Computed values

r²SCAN+U predicts that tetragonal CoMnTeO6 [P42nm, no. 102] has a net moment of 0.67 μB per atom.
HSE06 gives hexagonal La2O3 a volume of 16.3 Å³ per atom. As measured, La2O3 (Ia-3) has a volume of 18.62 Å³/atom (diffraction).